Within PBEsol, Sc2AsSe (P4/mmm) is found to have a resistivity times mean free path, ρλ (mean over directions) of 15.22 10⁻¹⁶ Ω m², a resistivity times mean free path, ρλ (in the basal plane) of 15.28 10⁻¹⁶ Ω m², a resistivity times mean free path, ρλ (along c) of 15.10 10⁻¹⁶ Ω m², a Poisson's ratio (Hill average) of 0.239, a longitudinal speed of sound in a polycrystal of 5.774 km/s and a transverse speed of sound in a polycrystal of 3.381 km/s.
Be2Zn (Fd-3m) was studied in r2SCAN, where its density equals 4.702 g/cm³, its mean distance to the nearest neighbour equals 2.309 Å, its lattice constant a equals 6.176 Å and its mean distance from the Zn site to its 16 nearest neighbours equals 2.589 Å.
Ta2Nb4C3 (P3m1) was studied in r2SCAN+SOC, where its density of states within about 0.2 eV of the Fermi level equals 0.240 states/eV per atom.
Sc5Nb2O12 (C2/m) (-1.5% biaxial strain in the (100) plane, other dimensions held) was studied in HSE06, where its computed band gap equals 0.00 eV.
Within r2SCAN, Hf5TiS6 (P-62m) (-1% biaxial strain in the (0001) plane) is found to have a lowest optical phonon at the zone centre (negative if imaginary) of 132.0 cm⁻¹.
AuGaTe2 (I-42d) was studied in r2SCAN, where its lowest optical phonon at the zone centre (negative if imaginary) equals 19.66 cm⁻¹.
Within r2SCAN+D3(BJ), zinc(II) oxide (F-43m) (remark: without LO-TO splitting) is found to have a highest zone-center phonon frequency of 398 cm⁻¹. Experiment gives ZnO (P63mc) a highest zone-centre phonon of 551.7 cm⁻¹ (single crystal, 10 K, inelastic neutron scattering).
Within LAK, BaCoSiO6 (P312) (on the lattice of BaIrSiO6) is found to have a computed band gap of 0.00 eV.